First-principles data

Task: estimate the DFT-PBEsol result for ScAs (scandium arsenide) [Fm-3m, no. 225] (lattice fixed to that of YAs).
Answer: Poisson's ratio (Hill average) 0.163, longitudinal speed of sound in a polycrystal 4.610 km/s, transverse speed of sound in a polycrystal 2.925 km/s and elastic Debye temperature 333.1 K

Task: estimate the HSE06@PBE result for Zr2SnBaO6 [Pmm2, no. 25] (biaxially strained by -2.4% in the (010) plane).
Answer: calculated smallest direct gap 4.099 eV

Q: What does DFT-PBEsol give for ordered In0.25Ga0.25Al0.5N [P1, no. 1]?
A: The density is 5.179 g/cm³, the mean distance to the nearest neighbour is 1.931 Å, the lattice constant a is 5.567 Å, the lattice constant b is 5.567 Å and the lattice constant c is 6.468 Å.

Q: What does SevenNet-0 (machine-learned potential) give for HgZn7S6Te2 [P3m1]?
A: The energy of formation is -0.59 eV/atom.

Task: estimate the LDA (VWN) result for RePdSe4 [P3m1, no. 156] (0.5 GPa).
Answer: net moment 0.14 μB/atom

Task: estimate the optB88-vdW result for 2H-tungsten diselenide (biaxially strained by +2.4% in the (0001) plane).
Answer: volume 22.2 Å³/atom
In experiments on unstrained WSe2 (P63/mmc), the volume is 20.15 Å³/atom (diffraction).

Q: What does MACE-MPA-0 (machine-learned potential) give for Ti6CN5 [C2/m, no. 12] (biaxially strained by +2% in the (100) plane)?
A: The volume is 9.8 Å³/atom.

Task: estimate the DFT-PBEsol result for Pb2Os3Y [P6/mmm, no. 191] (3 GPa).
Answer: lattice constant a 5.586 Å, lattice constant c 4.381 Å, density 15.07 g/cm³, mean distance to the nearest neighbour 2.804 Å and mean distance from the Y site to its 18 nearest neighbours 3.441 Å

Q: What does SevenNet-0 (machine-learned potential) give for MnCdSSe [R3m, no. 160] (biaxially strained by +1% in the (0001) plane)?
A: The energy relative to the unstrained cell is 1.582 meV/atom and the mean in-plane stress, positive in tension is 1.227 GPa.

Task: estimate the DFT-PBE result for Al2NiCo [Pm, no. 6].
Answer: density of states within about 0.4 eV of the Fermi level 0.545 states/eV per atom, spin polarisation near the Fermi level 3.00 %, largest spin moment on one atom 0.476 μB and energy relative to the P2/m order 2.325 meV/atom

Q: What does DFT-PBEsol give for KNaCr2F8 [Immm]?
A: The energy of formation is -2.65 eV/atom.

Task: estimate the PET-OMAD-S (machine-learned potential) result for PtPdMg2 [C2/m].
Answer: lowest optical phonon at the zone centre (negative if imaginary) 88.34 cm⁻¹

Task: estimate the DFT-PBE result for a 2D slab of ordered GaTe0.5Se0.5.
Answer: lowest optical phonon at the zone centre (negative if imaginary) 50.07 cm⁻¹

Q: What does BLYP give for HfTiCrN3 [Imm2, no. 44]?
A: The calculated band gap is 0.00 eV.

Task: estimate the SevenNet-l3i5 (machine-learned potential) result for ZnSnO3 (zinc metastannate) [R32, no. 155] (biaxially strained by -3.6% in the (0001) plane).
Answer: volume 11.4 Å³/atom

Task: estimate the WC result for Al4ZnNiMn2 [Pmmm, no. 47] (remark: doubtful: it includes the strain energy of another functional's geometry).
Answer: energy of formation -0.26 eV/atom